According to DFT (PBEsol), Ir2CoAl3 in C2/m, #12 (uniaxial strain ∥ [010]: -2.4%) has a density of states within about 0.4 eV of the Fermi energy of 0.306 states/eV per atom, a spin polarization near the Fermi level of 13.48 %, a maximum local spin moment of 0.289 Bohr magnetons, a total energy per atom referenced to zero strain of 5.661 meV per atom and a uniaxial tensile stress (negative in compression) of -6.231 GPa.
At the vdW-DF-C09 level, TiTaCo8Cu2 in R3m, #160 (uniaxial strain ∥ [0001]: -2%) shows a density of states within about 0.4 eV of the Fermi energy of 1.270 states/eV per atom, a spin polarization near the Fermi level of -44.71 % and a maximum local spin moment of 0.946 Bohr magnetons.
According to DFT (PBE), AgGa4 in Ccce has a density of states within about 0.4 eV of the Fermi energy of 0.363 states/eV per atom.
According to DFT (PBEsol), AgCuAs2S2 in Pmc2_1, #26 (uniaxial strain ∥ [100]: +1.6%) has a density of states within about 0.4 eV of the Fermi energy of 0.130 states/eV per atom, a total energy per atom referenced to zero strain of 0.796 meV per atom and a uniaxial tensile stress (negative in compression) of 0.710 GPa.
According to DFT (PBEsol), TaMo in Cmmm, #65 has a density of states within about 0.4 eV of the Fermi energy of 0.751 states/eV per atom.
At the DFT (PBE) level, chromium diselenide (CrSe2) in Pa-3, #205 shows a density of states within about 0.4 eV of the Fermi energy of 0.344 states/eV per atom, a spin polarization near the Fermi level of 3.01 % and a maximum local spin moment of 2.930 Bohr magnetons.
At the DFT (PBE) level, Na2Pd3Ni3Ge4 in P6/mmm (+1% uniaxial strain along [0001]) shows a density of states within about 0.4 eV of the Fermi energy of 0.400 states/eV per atom, a total energy per atom referenced to zero strain of 0.893 meV per atom and a uniaxial tensile stress (negative in compression) of 1.518 GPa.
At the DFT (r2SCAN) level, TiMoN2 in Cc (+0.75% biaxial strain in the (100) plane) shows a density of states within about 0.4 eV of the Fermi energy of 0.377 states/eV per atom, a total energy per atom referenced to zero strain of 1.895 meV per atom and an average in-plane stress (σxx + σyy)/2 (tensile > 0) of 4.638 GPa.
At the PBE+D3(BJ) level, NbW3S8 in Imm2, #44 shows a density of states within about 0.4 eV of the Fermi energy of 0.230 states/eV per atom.
At the DFT (r2SCAN) level, AuAg in R-3m, #166 shows a density of states within about 0.4 eV of the Fermi energy of 0.298 states/eV per atom.
At the DFT (PBE) level, thallium nickelate (TlNiO3) in R3c, #161 shows a density of states within about 0.4 eV of the Fermi energy of 0.377 states/eV per atom, a spin polarization near the Fermi level of -3.75 % and a maximum local spin moment of 0.398 Bohr magnetons.
According to BLYP, nickel chromite (NiCr2O4) in Fd-3m, #227 has a density of states within about 0.4 eV of the Fermi energy of 0.487 states/eV per atom, a spin polarization near the Fermi level of 98.35 % and a maximum local spin moment of 2.630 Bohr magnetons. Experiment gives NiCr2O4 (Fddd) an ordered moment of 1.83 μB (for Ni, 2 K, neutron powder diffraction).